Computed values

| Formula | Space group | System | Functional | Remark | Result | experimental value |
|---|---|---|---|---|---|---|
| C8H14O4 | P1 | +0.5% biaxial strain parallel to (010) | r²SCAN0 | - | calculated minimum direct band gap 8.014 eV | - |
| CmO2 | Fm-3m | -1.5% biaxial strain parallel to (111) | r²SCAN | - | maximum local spin moment 5.944 μB; strain energy per atom 4.084 meV per atom; ⟨σ∥⟩ (tension positive) -3.350 GPa | - |
| W3ZrS6Te2 | Imm2 | +1% [001] uniaxial strain | r²SCAN+D3(BJ) | - | maximum first-shell Te–neighbour separation r_max 2.735 Å; avg. transverse strain εT -0.175 % | - |
| Rb2MnFeC6N6 | Fm-3m | +0.5% uniaxial strain along [111] | GGA-PBEsol | - | density of electronic states g(E) within roughly 0.4 eV on either side of the Fermi level 0.265 states/eV per atom; spin polarisation near the Fermi level -91.14 %; maximum local spin moment 0.801 μB; strain energy per atom 0.015 meV per atom; stress along the uniaxial loading direction (positive for tension) 0.061 GPa | - |
| In2BiSb | P2_1/m | +1.5% biaxial strain parallel to (100), zero out-of-plane strain | MACE-MPA-0 (machine-learned potential) | - | strain energy per atom 3.081 meV per atom; ⟨σ∥⟩ (tension positive) 1.019 GPa | - |
| CrSn4C5 | P3m1 | - | r²SCAN | - | formation enthalpy 0.72 eV per atom | - |
| MnCoGe | P6_3/mmc | - | r²SCAN | - | density of electronic states g(E) within roughly 0.2 eV on either side of the Fermi level 0.387 states/eV per atom; spin polarisation near the Fermi level -1.22 %; maximum local spin moment 3.663 μB | ordered moment 2.4 μB (hexagonal Ni2In-type, for Mn, NMR) |
| Mo2WRu4Co | C2/m | under 5 GPa pressure | r²SCAN | - | density of electronic states g(E) within roughly 0.2 eV on either side of the Fermi level 0.807 states/eV per atom | - |
| C10H16O5 | P1 | under 1 GPa pressure | PET-OMAD-S+D3(BJ) (machine-learned potential) | - | lowest Γ-point phonon frequency excluding acoustic modes (imaginary reported as negative) 74.38 cm⁻¹ | - |
| Mo8Ir | I4/mmm | at the lattice parameters of V8Ir | GGA-PBEsol | - | density of electronic states g(E) within roughly 0.2 eV on either side of the Fermi level 0.882 states/eV per atom | - |
| CuAlS2 | Pmn2_1 | - | DFT-LDA | doubtful | extinction coefficient at 193 nm 1.851 | - |
| B6P2AsSb3 | P3m1 | - | HSE | - | volume per atom 15.0 Å3/atom | - |